Al2In3P4Sb (Imm2), -1.6% uniaxial strain along [100] / HSE06 / unit-cell parameter a: 4.060 Å / b: 4.153 Å / length of lattice vector c: 29.55 Å / density: 4.293 g/cm^3 / mean NN distance: 2.482 Å / minimum first-shell distance around In: 2.536 Å
Li2Ba2PAs (P-6m2) / r2SCAN / unit-cell parameter a: 4.566 Å / length of lattice vector c: 8.790 Å / density: 4.127 g/cm^3 / mean NN distance: 2.894 Å
MgSiO3 (R32), at 8 GPa / r2SCAN / unit-cell parameter a: 4.782 Å / length of lattice vector c: 12.65 Å / density: 3.992 g/cm^3 / mean NN distance: 1.819 Å / minimum first-shell distance around Mg: 1.912 Å / maximum first-shell Mg–neighbour separation r_max: 2.128 Å; vs experimental value: MgSiO3 (enstatite, Pbca) at ambient pressure: density 3190 kg/m³, or 3.19 g/cm³
fluorite-type LaH2 (Fm-3m) / r2SCAN / unit-cell parameter a: 5.666 Å / density: 5.145 g/cm^3 / mean NN distance: 2.454 Å / minimum first-shell distance around La: 2.454 Å / maximum first-shell La–neighbour separation r_max: 2.454 Å; vs experimental value: a = 5.669 Å (fcc), density 5.14 g/cm³ (fcc)
WAl6O12 (R-3), at 4 GPa / r2SCAN / unit-cell parameter a: 8.558 Å / length of lattice vector c: 8.001 Å / density: 5.278 g/cm^3 / mean NN distance: 1.857 Å / minimum first-shell distance around O: 1.833 Å / maximum first-shell O–neighbour separation r_max: 2.006 Å
cubic Ca2Ge / r2SCAN / unit-cell parameter a: 7.180 Å / density: 2.742 g/cm^3 / mean NN distance: 3.109 Å / minimum first-shell distance around Ge: 3.109 Å / maximum first-shell Ge–neighbour separation r_max: 3.109 Å
Ti3MoSi2Ge2 (Pmm2) / PBEsol / unit-cell parameter a: 3.018 Å / b: 8.179 Å / length of lattice vector c: 4.878 Å / density: 6.081 g/cm^3 / mean NN distance: 2.631 Å
Zn2Sn2AsBiSb2 (C2) / r2SCAN / unit-cell parameter a: 13.97 Å / b: 6.245 Å / length of lattice vector c: 6.265 Å / density: 6.079 g/cm^3 / mean NN distance: 2.592 Å / conventional unit-cell parameter β: 116.5 °
Bi2WO6 (Aea2), at 4 GPa / r2SCAN / unit-cell parameter a: 5.448 Å / b: 16.16 Å / length of lattice vector c: 5.430 Å / density: 9.692 g/cm^3 / mean NN distance: 1.986 Å / maximum first-shell W–neighbour separation r_max: 1.864 Å; vs experimental value: Bi2WO6 (Aea2): a = 5.461 Å (nanostructure, powder XRD, on the paper's own axes); Bi2WO6 (Pca21) at ambient pressure: density 9.5 g/cm³
WZnN2 (P63/mmc) / r2SCAN / unit-cell parameter a: 2.910 Å / length of lattice vector c: 10.79 Å / density: 11.63 g/cm^3 / mean NN distance: 2.140 Å
Al7P2As3Sb2 (R3m) / r2SCAN / unit-cell parameter a: 4.071 Å / length of lattice vector c: 70.04 Å / density: 3.563 g/cm^3 / mean NN distance: 2.460 Å / minimum first-shell distance around P: 2.373 Å / maximum first-shell P–neighbour separation r_max: 2.454 Å
α-Si3N4, +3% biaxial strain in the (11-20) plane / r2SCAN / unit-cell parameter a: 7.893 Å / length of lattice vector c: 5.788 Å / density: 3.059 g/cm^3 / mean NN distance: 1.745 Å / minimum first-shell distance around N: 1.736 Å / maximum first-shell N–neighbour separation r_max: 1.783 Å; vs experimental value: unstrained Si3N4 (α, P31c): a = 7.748 Å (X-ray diffraction), density 3.18 g/cm³ (ceramic, sintered)
Y3PdAg2 (P4/mmm), at 1 GPa / r2SCAN / unit-cell parameter a: 3.551 Å / length of lattice vector c: 10.81 Å / density: 7.175 g/cm^3 / mean NN distance: 3.072 Å / minimum first-shell distance around Y: 3.035 Å / maximum first-shell Y–neighbour separation r_max: 3.700 Å
ZrSc2N3 (Immm) / r2SCAN / unit-cell parameter a: 3.203 Å / b: 4.516 Å / length of lattice vector c: 9.605 Å / density: 5.334 g/cm^3 / mean NN distance: 2.258 Å / minimum first-shell distance around N: 2.258 Å
In3Na3SeS5 (P31m) / HSE06 / unit-cell parameter a: 6.626 Å / length of lattice vector c: 6.841 Å / density: 4.167 g/cm^3 / mean NN distance: 2.698 Å / minimum first-shell distance around Na: 2.880 Å / maximum first-shell Na–neighbour separation r_max: 2.966 Å
LaRh2Cu4 (I4/mmm) / r2SCAN / unit-cell parameter a: 6.386 Å / length of lattice vector c: 5.199 Å / density: 9.380 g/cm^3 / mean NN distance: 2.539 Å
Cu2CdSiSTe2Se (Cm) / HSE06 / unit-cell parameter a: 8.275 Å / b: 8.424 Å / length of lattice vector c: 6.957 Å / density: 5.365 g/cm^3 / mean NN distance: 2.373 Å / conventional unit-cell parameter β: 126.0 °
NiAs-type TiS / r2SCAN / unit-cell parameter a: 3.267 Å / length of lattice vector c: 6.416 Å / density: 4.476 g/cm^3 / mean NN distance: 2.476 Å / minimum first-shell distance around S: 2.476 Å / maximum first-shell S–neighbour separation r_max: 2.476 Å; vs experimental value: a = 3.299, c = 6.38 Å (NiAs type, 298 K), density 4.57 g/cm³ (x-ray)
TiSiO4 (Cmmm) / r2SCAN / unit-cell parameter a: 6.221 Å / b: 6.290 Å / length of lattice vector c: 2.788 Å / density: 4.261 g/cm^3 / mean NN distance: 1.821 Å / minimum first-shell distance around Si: 1.800 Å
IrBaF6 (R-3m), +0.75% biaxial strain in the (11-20) plane / r2SCAN / unit-cell parameter a: 7.518 Å / length of lattice vector c: 7.304 Å / density: 6.234 g/cm^3 / mean NN distance: 2.046 Å / minimum first-shell distance around Ba: 2.776 Å / maximum first-shell Ba–neighbour separation r_max: 2.896 Å
InGa6P7 (R3m), -1% biaxial strain in the (0001) plane / HSE06 / unit-cell parameter a: 3.867 Å / length of lattice vector c: 67.48 Å / density: 4.276 g/cm^3 / mean NN distance: 2.371 Å / minimum first-shell distance around In: 2.461 Å / maximum first-shell In–neighbour separation r_max: 2.542 Å
Ta4AuC2P (P-6m2) / r2SCAN / unit-cell parameter a: 3.234 Å / length of lattice vector c: 12.48 Å / density: 14.33 g/cm^3 / mean NN distance: 2.320 Å
ZnMg4S2Se3 (Imm2), +1.5% biaxial strain in the (001) plane / r2SCAN / unit-cell parameter a: 4.146 Å / b: 20.74 Å / length of lattice vector c: 5.650 Å / density: 3.169 g/cm^3 / mean NN distance: 2.458 Å / minimum first-shell distance around Se: 2.488 Å
CaLa2InO (P4/mmm) / r2SCAN / unit-cell parameter a: 5.084 Å / length of lattice vector c: 4.900 Å / density: 5.881 g/cm^3 / mean NN distance: 2.703 Å / mean O–neighbor distance (6 nearest neighbors): 2.512 Å
CuW2Ta2 (I4/mmm) / r2SCAN / unit-cell parameter a: 3.206 Å / length of lattice vector c: 15.50 Å / density: 16.54 g/cm^3 / mean NN distance: 2.718 Å
Co3Ni (Pm-3m) / r2SCAN / unit-cell parameter a: 3.498 Å / density: 9.138 g/cm^3 / mean NN distance: 2.473 Å / minimum first-shell distance around Co: 2.473 Å / maximum first-shell Co–neighbour separation r_max: 2.473 Å
InRh3 (P63/mmc) / r2SCAN / unit-cell parameter a: 5.566 Å / length of lattice vector c: 4.503 Å / density: 11.64 g/cm^3 / mean NN distance: 2.735 Å
GaB2P3 (P3m1) / r2SCAN / unit-cell parameter a: 3.411 Å / length of lattice vector c: 8.524 Å / density: 3.563 g/cm^3 / mean NN distance: 2.022 Å / minimum first-shell distance around P: 1.960 Å / maximum first-shell P–neighbour separation r_max: 2.066 Å
alpha-quartz SiO2 (P3221) / r2SCAN / unit-cell parameter a: 4.921 Å / length of lattice vector c: 5.417 Å / density: 2.635 g/cm^3 / mean NN distance: 1.612 Å / minimum first-shell distance around Si: 1.612 Å / maximum first-shell Si–neighbour separation r_max: 1.616 Å; vs experimental value: a = 4.913, c = 5.405 Å (low quartz (α quartz)), density 2.65 g/cm³ (β-quartz (low-temperature form, trigonal), 293 K)
GaAl4P5 (I-4), -0.8% biaxial strain in the (001) plane / r2SCAN / unit-cell parameter a: 8.577 Å / length of lattice vector c: 5.509 Å / density: 2.724 g/cm^3 / mean NN distance: 2.361 Å / minimum first-shell distance around Ga: 2.362 Å / maximum first-shell Ga–neighbour separation r_max: 2.362 Å
Mo3Nb5 (P4/mmm) / r2SCAN / unit-cell parameter a: 3.232 Å / length of lattice vector c: 13.01 Å / density: 9.193 g/cm^3 / mean NN distance: 2.773 Å / minimum first-shell distance around Mo: 2.762 Å / maximum first-shell Mo–neighbour separation r_max: 2.803 Å
SnCdLi2S4 (I-42m), +3% biaxial strain in the (001) plane / r2SCAN / unit-cell parameter a: 5.833 Å / length of lattice vector c: 10.83 Å / density: 3.365 g/cm^3 / mean NN distance: 2.443 Å / minimum first-shell distance around Li: 2.436 Å / maximum first-shell Li–neighbour separation r_max: 2.436 Å